With HSE, we obtain for TiNiSi2 (P4/nmm) a volume of 13.1 Å³/atom. Calculations on trigonal Ba3Sc2ZrS9 (P-3m1, No. 164) with MACE-MPA-0 (machine-learned potential) yield a volume of 25.6 Å³/atom. With r²SCAN, we obtain for tetragonal TiCoAl (I4mm, No. 107) a volume of 13.4 Å³/atom. With EAM (force field), we obtain for Ti2Co (I4/mmm) a volume of 15.4 Å³/atom. Experimentally, Ti2Co (Fd-3m) has a volume of 12.70 Å³/atom (diffraction). Calculations on Cd2GeSiAs4 (I-4) with r²SCAN yield a volume of 24.6 Å³/atom. With vdW-DF, we obtain for TaSi (P-6m2) a volume of 16.6 Å³/atom. With DFT-LDA, we obtain for monoclinic AlNbO4 (C2/m, No. 12) ((001)-plane biaxial strain: +2%) a volume of 11.9 Å³/atom. With HSE, we obtain for AgCuIn (I4mm) (-3% biaxial strain in the (100) plane) a volume of 17.0 Å³/atom. Calculations on tetragonal Al5N4Sb (I-4m2, No. 119) with GGA-PBEsol yield a volume of 13.5 Å³/atom. With SCAN, we obtain for tetragonal Sr2Pd (I4/mcm, No. 140) a volume of 33.3 Å³/atom. Calculations on InGa4Sb5 (R3m) (-1.2% biaxial strain in the (0001) plane) with HSE yield a volume of 29.6 Å³/atom. Calculations on CaAu2Si2 (Fmmm) with r²SCAN yield a volume of 18.9 Å³/atom. Experiment gives CaAu2Si2 (I4/mmm) a volume of 18.70 Å³/atom (diffraction). Calculations on tetragonal ZrRuIrSi2 (I-4m2, No. 119) with LAK yield a volume of 15.7 Å³/atom. With SevenNet-0 (machine-learned potential), we obtain for Ba2BiTaO6 (R-3) a volume of 16.3 Å³/atom. With GGA-PBEsol, we obtain for antifluorite K2Se a volume of 36.9 Å³/atom. Measurements on K2Se (Fm-3m) find a volume of 37.69 Å³/atom (diffraction). Calculations on cubic Rb2NaZnF6 (Fm-3m, No. 225) with PET-MAD-S 1.6 (machine-learned potential) yield a volume of 14.8 Å³/atom.